formula; symmetry; system; expt.; theory; remark; result
monoclinic Cu₂ZnSnSeTe₃; Cm, #8; +3% equibiaxial strain in (001); -; r2SCAN; without LO-TO splitting; highest phonon wavenumber at q = 0 (without LO–TO splitting) 195 1/cm
B1 aluminum nitride; -; -1.2% equibiaxial strain in (001); unstrained AlN (P63mc): volume 10.43 Å³/atom (diffraction); PBEsol; -; cell volume per atom 8 Å3/atom
orthorhombic Ca₂MgS₃; Immm, #71; -; -; v2-sregTM; doubtful; CBM effective mass 0.43 m₀
LiSr2O6I; R-3; -; -; PBEsol; -; ε_s 16
orthorhombic SnCGeSi₅; Pmm2, #25; strained +2.25% in shear between [001] and [010]; -; r2SCAN; -; "average nearest-neighbor distance ⟨d_NN⟩ 2.199 Å; shortest bond length from Ge to its first coordination sphere 2.182 Å; maximum distance from Ge to its first-shell neighbors 2.388 Å"
HfGeS; P4/nmm; -; -; r2SCAN; doubtful; density of states N(E) averaged over approximately E_F ± 0.4 eV 0.089 states/eV per atom
orthorhombic ordered Hf₀.₅Ti₀.₅Al; Cmmm, #65; -; -; HSE06; -; cell volume per atom 17 Å3/atom
tetragonal MoSi₂C₃; I-4m2, #119; -; -; r2SCAN; without LO-TO splitting; highest phonon wavenumber at q = 0 (without LO–TO splitting) 791 1/cm
tetragonal ZrAgZn₂; P4/mmm, #123; -; -; PBEsol; doubtful; Fermi velocity averaged over the Fermi surface 3.436 10⁵ m/s
trigonal ZnCd₃S₃Se; P3m1, #156; 1 GPa; -; r2SCAN+D4; -; min. optical phonon freq. at Γ (imag. as negative) 30.29 1/cm
hexagonal chromium disilicide; -; -; -; PBEsol+DMFT; -; "largest persistent d-electron local moment in the paramagnet 0.063 μB; instantaneous d-shell moment (maximum over sites) 1.807 μB"
rhombohedral PbGe₄S₂Se₃; R3m, #160; -; -; PBEsol; -; enthalpy of formation -0.3 eV atom⁻¹